Calculated properties

Within MACE-MPA-0 (machine-learned potential), Cd1 Mg1 S6 Zn4 (R3m, rhombohedral) (+0.5% biaxial strain in the (11-20) plane) is found to have a volume of 21.8 Å³/atom. Mo1 P4 Ta1 W2 (P-6m2, hexagonal) was studied in DFT-PBE, where its volume equals 14.9 Å³/atom. Within PBE+D3(BJ), Ga2 S1 Se1 (P-6m2, hexagonal) is found to have a volume of 23.0 Å³/atom. Within MEAM (force field), Al1 N1 (-1.6% uniaxial strain along [0001]) is found to have a volume of 10.4 Å³/atom. Measurements on unstrained Al1 N1 (P63mc) find a volume of 10.43 Å³/atom (diffraction). Within DFT-PBEsol, YSc2Ga3N6 (Cm) is found to have a volume of 11.1 Å³/atom. beta-HGaO2 (+2% biaxial strain in the (001) plane) was studied in DFT-r2SCAN, where its volume equals 8.1 Å³/atom. As measured, unstrained HGaO2 (Pnma) has a volume of 8.19 Å³/atom (diffraction). SnGe (I-4m2) was studied in DFT-PBEsol, where its volume equals 28.6 Å³/atom. MgCd2CoO4 (Cm) was studied in DFT-r2SCAN, where its volume equals 13.9 Å³/atom. orthorhombic Ca3Mn2O7 (Cmc2_1, orthorhombic) (+3% uniaxial strain along [001]) was studied in DFT-r2SCAN, where its volume equals 11.3 Å³/atom. Experiment gives unstrained Ca3Mn2O7 (Cmc21) a volume of 11.10 Å³/atom (298 K, diffraction). Nb1 O6 Pb2 Sn1 (P4mm, tetragonal) was studied in MACE-MPA-0 (machine-learned potential) (remark: doubtful: it relaxed to a cell whose proportions differ from the given one's by over 8%), where its volume equals 15.6 Å³/atom. Within DFT (LDA), Sb2AsPF (C2/m) is found to have a volume of 21.2 Å³/atom. Within rev-vdW-DF2, Ge1 S1 Se1 Sn1 (P2_1/m, monoclinic) (-1% biaxial strain in the (001) plane) is found to have a volume of 23.7 Å³/atom.